DFT results

Y-Au-Ga compound YAu$_3$Ga$_2$ (Pnma, orthorhombic); r²SCAN; average volume per atom: 20 A^3/atom
manganese gallium germanide Mn$_3$Ga$_4$Ge$_2$ (C2, monoclinic); r²SCAN; average volume per atom: 15 A^3/atom
scandium titanium nitride ScTi$_4$N$_5$ (R$\bar{3}$m, rhombohedral); r²SCAN; average volume per atom: 10 A^3/atom
spinel ZnGa$_2$O$_4$; r²SCAN+rVV10; average volume per atom: 10 A^3/atom
Mg$_4$MnTe$_4$Se (I$\bar{4}$, tetragonal); HSE; average volume per atom: 32 A^3/atom
S (R-3); r²SCAN+rVV10; average volume per atom: 23 A^3/atom; vs expt.: volume 24.10 Å³/atom (diffraction)
titanium oxide TiO (Fm$\bar{3}$m, cubic); r²SCAN; average volume per atom: 10 A^3/atom; vs expt.: volume 9.89 Å³/atom (diffraction)
indium aluminum arsenide In$_2$AlAs$_3$ (I$\bar{4}$m2, tetragonal); r²SCAN; average volume per atom: 26 A^3/atom
SrMg$_3$Si$_4$O$_{12}$ (C2, monoclinic); r²SCAN; average volume per atom: 11 A^3/atom
erbium scandium oxide ErScO$_3$ (Pnma, orthorhombic); HSE; average volume per atom: 12 A^3/atom
Ti5MoN6 (P63/mmc); r²SCAN; average volume per atom: 10 A^3/atom
Sc3Ni8Ag (R3m); r²SCAN; average volume per atom: 13 A^3/atom